Simulation summary

Calculations on LaIrSi3 (I4mm) (face: (1 1 0), rich: Si) with r²SCAN yield a γ_(110) (most stable termination, Si-rich limit) of 1.11 J/m^2 and a work function of the most stable (110) termination in the Si-rich limit of 4.56 eV.
Calculations on Be-doped GaAs (10^18.83 cm⁻³) grown at 800 °C with an anion share of 0.52 with VASP (PBEsol) yield a log₁₀(p/cm⁻³) of 18.83, a log₁₀(compensating charge density/cm⁻³) of 13.81, a base-10 logarithm of the equilibrium solubility in cm⁻³ of 20.71 and a supersaturation (μ − μ_sat) of -0.871 eV.
Calculations on delafossite CuGaO2 (R-3m) with HSE06+D3 yield a calculated Eg (direct) of 3.96 eV, a density of 6.41 g/cc and an energy relative to competing phases of -9 meV atom⁻¹. Experimentally, it has a density of 6.034 g/cm³ (X-ray). Experimentally, CuGaO2 (Pna21) has a band gap of 1.47 eV (powder, diffuse reflectance absorption edge).
With r2SCAN+rVV10, we obtain for AuTh2N2H (R3m) an atomic volume of 19.1 Å^3/atom.